Computed values

With hybrid DFT (HSE06), we obtain for Ca6SeTeS4 (space group #5) a mean bond length at the Te site for 6-fold coordination of 3.053 Å and a mean bond length at the S site for 6-fold coordination of 2.898 Å.
With SevenNet-l3i5 (machine-learned potential), we obtain for SrOs2O6 (space group #162) a cell volume per atom of 14 Å^3/atom.
With MACE-MPA-0 (machine-learned potential), we obtain for ordered TiPtAgIn0.5Al0.5 (space group #115) a C44 of 67.38 GPa, a Hill-averaged Poisson ratio of 0.387, a longitudinal sound velocity v_l (polycrystalline) of 4.177 km s⁻¹, a speed of sound (shear waves, polycrystal) of 1.796 km s⁻¹ and a Debye temperature from elastic constants of 236.3 K.
Measurements on BaSn2S3 (P21/m) find a volume of 26.70 Å³/atom (diffraction). Calculations on BaSn2S3 (space group #139) with MS2 yield a cell volume per atom of 28 Å^3/atom.
With OFR2, we obtain for In5Ni (space group #123) a cell volume per atom of 22 Å^3/atom.
Calculations on ordered In0.75Ga0.25As0.25P0.25Sb0.5 (space group #8) with DFT (PBEsol) yield a bulk modulus of 53 GPa.
As measured, Ti2Sn (P63/mmc) has a volume of 17.81 Å³/atom (diffraction). Calculations on Ti2Sn (space group #194) with HISS yield a cell volume per atom of 18 Å^3/atom.
Calculations on NaBaAs (space group #187) with DFT (PBEsol) yield a ρ of 4.314 g/cc, an average nearest-neighbour interatomic distance of 3.050 Å, a cell length a of 4.825 Å, a lattice parameter c of 4.492 Å and an average distance from the Na site to its 3 nearest neighbors of 2.785 Å.
Calculations on InScGaY2N5 (space group #8) with DFT (PBEsol) yield a cell volume per atom of 15 Å^3/atom.
Calculations on Ti6PdCd (space group #200) with hybrid DFT (HSE06) yield a formation energy of -0.1 eV/atom.
With DFT-LDA, we obtain for Si4C3Ge (space group #25) (pressurized to 6 GPa) a theoretical band gap of 0.0 eV.
With MACE-MPA-0 (machine-learned potential), we obtain for ZrIrAgIn (space group #216) a cell volume per atom of 19 Å^3/atom.
Calculations on NaCaAs (space group F-43m) with r2SCANh yield a theoretical band gap of 2.6 eV.
With DFT (PBEsol), we obtain for Cu2CdTiSTe3 (space group #8) a formation energy of -0.4 eV/atom.
Calculations on Zr3RhZn3Ge2 (space group #189) with PET-MAD-S 1.6 (machine-learned potential) yield a cell volume per atom of 17 Å^3/atom.
Calculations on BeZn4Te5 (space group #119) with DFT (r2SCAN) yield a frequency of the lowest Γ-point optical mode (negative values denote imaginary frequencies) of 45.40 cm^-1, an isotropic average of the lattice thermal conductivity tensor at 300 K of 13.25 W m-1 K-1, a lattice thermal conductivity perpendicular to the c axis at 300 K of 14.88 W m-1 K-1 and a mean phonon thermal conductivity κ_ph at 300 K, excluding phonon-isotope scattering of 13.79 W m-1 K-1.